DFT results

formula & symmetry & case & lab value & theory & remark & result \\
\hline
Si & Ia-3 & - & Si (Fd-3m): highest zone-centre phonon 520 cm⁻¹ (Raman scattering) & LDA & doubtful; without LO-TO splitting & highest optical phonon frequency at Γ 476 1/cm \\
trigonal In₄Ga₄S₃Se₅ & #156 & shear strain of +4.5% between the [11̄00] and [0001] directions & - & PBE+D3(BJ) & - & average nearest-neighbor distance 2.522 Å; shortest Se–X distance (X in the first shell) 2.490 Å; first-shell Se bond distance (max.) 2.619 Å \\
orthorhombic GeSi₁₁ & #25 & +1% uniaxial deformation along [010] & - & GFN1-xTB (tight binding) & without LO-TO splitting & highest optical phonon frequency at Γ 440 1/cm \\
Y3ScIn2N6 & Pmmm & - & - & LDA & doubtful: it includes the strain energy of another functional's geometry & E_form -1.4 eV per atom \\
TiSiC2 & Pmm2 & on the lattice of PbSiC2 & - & rev-vdW-DF2 & - & N(E) within ~0.2 eV of EF 0.664 states/eV per atom; mean Fermi speed 2.849 10⁵ m/s \\
PdNb₂Se₆ & - & ultrathin sheet, in the PdNb₂S₆ lattice & - & PBEsol & - & WF 5.0 eV \\
B1 CaO & - & - & band gap 7.0 eV (NaCl type, approximate value) & GLLB-SC & - & calculated band gap 7.3 eV \\
tetragonal MgHgS₂ & #115 & - & - & HSE06 & - & calculated minimum direct band gap 2.163 eV \\
Pb2CdSeTe2 & I4mm & +2% biaxial strain in the (001) plane & - & r2SCAN & - & a-axis length 4.544 Å; cell length c 18.55 Å; density 7.463 g/cc; average nearest-neighbor distance 2.980 Å; shortest Cd–X distance (X in the first shell) 2.787 Å; first-shell Cd bond distance (max.) 3.217 Å \\
zircon-type BNbO₄ & - & - & - & r2SCAN & - & calculated minimum direct band gap 3.134 eV \\
hexagonal Mn₂Mo & #194 & - & - & LAK & doubtful: it includes the strain energy of another functional's geometry & E_form 0.6 eV per atom \\
trigonal Cd₂ZnCl₆ & #164 & - & - & PET-MAD-S 1.6+D3(BJ) (machine-learned potential) & - & cell volume per atom 23 Å³/atom \\
rhombohedral Bi₂SeTe₂ & #166 & - & formation enthalpy -102 kJ/mol (at 298 K, by electromotive force measurements) & MACE-MPA-0 (machine-learned potential) & doubtful: it includes the strain energy of another functional's geometry & E_form -0.3 eV per atom \\
tetragonal Ba₂SnTiO₆ & #123 & biaxially strained by -1% in the (001) plane & - & HSE06 & - & calculated band gap 3.2 eV \\
hexagonal close-packed Ti & - & - & volume 17.64 Å³/atom (diffraction) & rev-vdW-DF2 & - & cell volume per atom 17 Å³/atom \\
SiTeO4 & Cmmm & - & - & HSE06@PBE & - & calculated minimum direct band gap 1.890 eV \\
Fe4AsPCl2 & P4mm & +3% biaxial strain in the (001) plane & - & PBE+D3(BJ) & - & cell volume per atom 18 Å³/atom \\
ReSn2S6 & P-3m1 & - & - & rVV10 & - & magnetization M 0.1 μ_B/atom \\
tetragonal BaFe2As2 & I4/mmm & +1% uniaxial strain along [110] & unstrained BaFe2As2 (I4/mmm): volume 20.43 Å³/atom (293 K, diffraction) & PBE & doubtful & cell volume per atom 20 Å³/atom \\
rhombohedral LiOsO₃ & #167 & biaxially strained by -1.5% in the (0001) plane & unstrained LiOsO3 (R-3c): a = 5.064, c = 13.211 Å (300 K, neutron powder diffraction) & r2SCAN & - & a-axis length 5.014 Å; cell length c 13.29 Å; density 8.438 g/cc; average nearest-neighbor distance 1.879 Å; shortest Li–X distance (X in the first shell) 1.866 Å; first-shell Li bond distance (max.) 1.866 Å \\
tetragonal Sc₂AlN₃ & #119 & - & - & vdW-DF-cx & - & θD from elastic constants 562.2 K \\
monoclinic NbRuS₄ & #14 & P = 5 GPa & - & PET-OMat-S (machine-learned potential) & - & cell volume per atom 16 Å³/atom \\
trigonal NbWMo & #156 & biaxially strained by -3% in the (0001) plane & - & SCAN & - & calculated band gap 0.0 eV \\
trigonal TiNb₂CN₂ & #156 & - & - & SevenNet-l3i5 (machine-learned potential) & - & K0 264 GPa \\